Calculated properties

According to r²SCAN, a neutral vacant Ge site in Si4C3Ge (space group #31) (32-atom cell, chemical potentials of the pure elements) has a formation enthalpy of 0.45 eV.
At the HSE level, Pd substituting for Pt (14-fold site) in Fe3Co3Pt2Ni2 (space group Pm) (1 in 6) (remark: doubtful: the cells may be in different spin or electronic states, so their differences needn't come from the stated change) shows a density of electronic states g(E) within roughly 0.4 eV on either side of the Fermi level of 0.305 states/eV per atom, a spin polarisation in the vicinity of the Fermi level of -35.99 %, a net magnetic moment of the simulation cell (spin only) of 52.83 μB and a maximum site-projected spin moment of 3.310 μB.
At the PET-OMAD-S+D3(BJ) (machine-learned potential) level, Ga2Te5 (space group #36) shows an E_form of -0.18 eV per atom.
According to rVV10, As2Se3 (space group #164) has an atomic volume of 24.6 Å3/atom. In the lab, As2Se3 (P21/c) shows a volume of 25.62 Å³/atom (diffraction).